Cr$_{3}$Fe$_{3}$Ge$_{2}$ (space group #38), +1.5% [100]/[010] shear strain by DFT-PBEsol => mean distance to the nearest neighbour 2.473 Å, shortest distance from Cr to its first shell of neighbours 2.451 Å, longest distance from Cr to its first shell of neighbours 2.670 Å
ordered Sn$_{0.125}$Si$_{0.375}$Ge$_{0.5}$ (space group #38), biaxially strained by -2% in the (001) plane by DFT-PBE => lattice constant a 3.979 Å, lattice constant b 7.976 Å, lattice constant c 11.67 Å, density 4.425 g/cm³, mean distance to the nearest neighbour 2.431 Å, shortest distance from Ge to its first shell of neighbours 2.380 Å
ordered Hg$_{0.25}$Zn$_{0.75}$Te (space group #156), biaxially strained by +1.5% in the (11-20) plane by PET-MAD-S 1.6 (machine-learned potential) => volume 30.8 Å³/atom
ordered HfSiSe$_{0.5}$S$_{0.5}$ (space group #99) by DFT-PBE => formation energy -1.06 eV/atom
Cd$_{2}$ZnS$_{2}$Se (space group #44) by PET-MAD-S 1.6 (machine-learned potential) => formation energy -0.86 eV/atom
Sr2FeTeO6 (space group Fm-3m) by DFT-PBEsol => net magnetic moment 0.41 μB/atom
GaSe, sheet, +4% biaxial strain in its plane by DFT-HSE06 => electron affinity 4.08 eV
bcc elemental iron by DFT-PBE => net magnetic moment 2.29 μB/atom; vs expt.: saturation moment per atom = 2.219 μB (0 K)
Mg$_{3}$FeSi$_{2}$O$_{8}$ (space group #26) by PBE+U => lattice constant a 6.089 Å, lattice constant b 4.804 Å, lattice constant c 10.40 Å
PtHgSeTe (space group #123) by DFT-PBEsol => calculated band gap 0.00 eV
IrAu (space group Pm-3m) by DFT-r2SCAN => formation energy 0.64 eV/atom
Na$_{3}$CuO$_{3}$ (space group #136), biaxially strained by +0.75% in the (110) plane by DFT-PBEsol => strain normal to the (110) plane -0.407 %
perovskite cadmium metastannate by PBE+rVV10L (remark: doubtful: it includes the strain energy of another functional's geometry) => formation energy -1.51 eV/atom
HfSi3O8 (space group C2), on the lattice of GeSi3O8 by optB88-vdW => mean electron effective mass 0.53 m_e
NaSn$_{2}$As$_{2}$ (space group #166), [1-100] axis strained uniaxially by +1.2% by PET-OMAD-S (machine-learned potential) => volume 25.6 Å³/atom; vs expt.: unstrained NaSn2As2 (R-3m): volume = 25.55 Å³/atom (diffraction)
magnesium monoxide (space group #136) by WC => calculated band gap 3.18 eV; vs expt.: MgO (rock salt, Fm-3m): band gap = 7.7 eV
ordered W$_{0.5}$Mo$_{0.5}$Te$_{2}$, nanosheet, biaxial strain ε$_{∥}$ = -1.2% by DFT-PBE => hole mass (harmonic mean over directions) 0.543 m_e, energy relative to the unstrained cell 3.535 meV/atom, mean in-plane stress, positive in tension -1.312 N/m
ordered Ga$_{0.75}$In$_{0.25}$P (space group #8) by MACE-MPA-0 (machine-learned potential) => formation energy -0.35 eV/atom
SrRuS$_{3}$ (space group #221) by DFT (LDA) => net magnetic moment 0.41 μB/atom
NaSi$_{2}$N$_{3}$ (space group #36) by DFT-PBE => calculated smallest direct gap 4.398 eV
WSiC$_{2}$ (space group #186), [0001] axis strained uniaxially by -3% by DFT-PBEsol => density of states within about 0.2 eV of the Fermi level 0.473 states/eV per atom
TmCrTeO6 (space group P-31c) by PBE+U => formation energy -2.55 eV/atom
Heusler VFe$_{2}$Al by MACE-MPA-0 (machine-learned potential) => bulk modulus 221 GPa
MoNb5CN5 (space group P3m1), at 8 GPa by WC => calculated band gap 0.00 eV
Cu2InGaO4 (space group P2/m) by DFT-PBEsol (remark: doubtful) => hole mass (harmonic mean over directions) 1.103 m_e
γ-Si3N4 (space group Fd-3m) by PBE0@PBE => calculated band gap 5.42 eV; vs expt.: band gap = 5.05 eV
PtCoAl (space group P3m1) by DFT-PBE => formation energy -0.30 eV/atom
Cd2SSe (space group Cm), +3% shear strain between [100] and [010] by HSE06@PBE => calculated smallest direct gap 1.563 eV
Mg2Zn3O5 (space group R3m) by DFT-PBEsol => mean electron effective mass 0.22 m_e
t-zirconium(IV) oxide by DFT-PBE (remark: without LO-TO splitting) => highest zone-center phonon frequency 619 cm-1; vs expt.: highest zone-centre phonon = 648 cm⁻¹ (tetragonal, powder, Raman spectroscopy)
white tin (elemental tin) by DFT-PBEsol (remark: without LO-TO splitting) => highest zone-center phonon frequency 132 cm-1; vs expt.: highest zone-centre phonon = 125.1 cm⁻¹ (beta-Sn, body-centred tetragonal, 300 K, Raman scattering)
CoNi$_{2}$Fe$_{2}$ (space group #160) by vdW-DF => density of states within about 0.2 eV of the Fermi level 1.101 states/eV per atom, spin polarisation near the Fermi level -63.59 %, largest spin moment on one atom 2.425 μB